TASK run on monoclinic Zn6Mn6Ba6Se17S (Cm) (remark: not the ground state) finished: largest spin moment on one atom = 4.597 μB
PBEsol+U run on cubic Cu3CaGe4O12 (Im-3) finished: largest spin moment on one atom = 0.687 μB; vs experiment: ordered moment = 1.1 μB (polycrystal, for Cu, 5 K, SQUID saturation magnetization per Cu)
PBEsol run on KEuPdO3 (C2/m) finished: largest spin moment on one atom = 6.138 μB
r²SCAN+rVV10 run on CsAgTeS3 (P21/c), Mg substituting for Ag, 1 in 4 finished: largest spin moment on one atom = 0.078 μB
LDA run on CrGaSe3 (P-1) finished: largest spin moment on one atom = 3.313 μB
LDA run on tetragonal Ni4CoMnMg2N2 (I4/mmm) (remark: not the ground state; doubtful: differences from other cells or methods may come from unequal k-meshes, smearings or other settings) finished: largest spin moment on one atom = 2.093 μB
PBEsol run on K2PuCl6 (C2/m) finished: largest spin moment on one atom = 4.278 μB
rev-vdW-DF2 run on monoclinic MnHgF6 (C2/m) finished: largest spin moment on one atom = 2.700 μB
WC run on cubic MnCs2Cl6(110) surface (Fm-3m), 7.2-Å-thick slab finished: largest spin moment on one atom = 2.917 μB
PBEsol run on tetragonal Cr2CdS4 (I41/amd) finished: largest spin moment on one atom = 2.880 μB; vs experiment: Cr2CdS4 (normal cubic spinel, Fd-3m): ordered moment = 3 μB (single crystal, for Cr, 2 K, SQUID magnetometry)
r2SCAN run on monoclinic VScAs2O8 (C2/m) finished: largest spin moment on one atom = 1.849 μB
PBEsol run on MnGe4Se5, (100)-oriented film, ~9 Å thick, outermost Ge replaced by Sn finished: largest spin moment on one atom = 4.083 μB